Simulation summary

[r2SCAN+rVV10] Tl₉ScTe₆ in I4/m: V/N = 31.7 Å³ per atom
[r2SCAN+rVV10] Li₂Pd(OH)₆·2H₂O in P2₁/c: V/N = 7.4 Å³ per atom
[r2SCAN] ZrTa₅C₅ in C2/m: V/N = 12.2 Å³ per atom
[r2SCAN+rVV10] InPaBr₆ in C2/m: V/N = 36.6 Å³ per atom
[r2SCAN] YbMg₂RuH₈ in P3̄m1: V/N = 9.3 Å³ per atom
[r2SCAN+U] Mg₃₀MnFeO₃₂ in Pmmm: V/N = 9.4 Å³ per atom
[r2SCAN+rVV10] C₄H₆N₆O₃ in C2/c: V/N = 9.2 Å³ per atom; vs observed: volume 9.76 Å³/atom (100 K, diffraction)
[r2SCAN] Sc₈Co₂Ru in C2/m: V/N = 20.0 Å³ per atom